Simulation summary

triclinic Sc<sub>7</sub>V<sub>9</sub>O<sub>24</sub> (space group P1) by r²SCAN → volume 11.0 Å³ per atom
triclinic Ba<sub>2</sub>MoN<sub>3</sub> (space group P-1) by r²SCAN → volume 19.6 Å³ per atom
tetragonal Mg<sub>3</sub>Zn<sub>12</sub>GeSe<sub>16</sub> (space group I-4m2) by r2SCANh → volume 23.9 Å³ per atom
dolomite-type SrSn(BO<sub>3</sub>)<sub>2</sub> (space group R-3) by HSE → volume 11.9 Å³ per atom [measured: volume 11.82 Å³/atom (diffraction)]